Simulation summary

| crystal | symmetry | method | result | experiment |
|---|---|---|---|---|
| rock salt RbCl | - | HSEsol | lattice constant a 6.539 Å | a = 6.581 Å (298 K) |
| cubic Ba2YTaO6 | - | r²SCAN | lattice constant a 8.458 Å | a = 8.435 Å (diffraction) |
| LaOBr | P4/nmm | revTPSS | formation energy -3.07 eV/atom | - |
| B19 TiPt | Pmma | rVV10 | formation energy -0.89 eV/atom | - |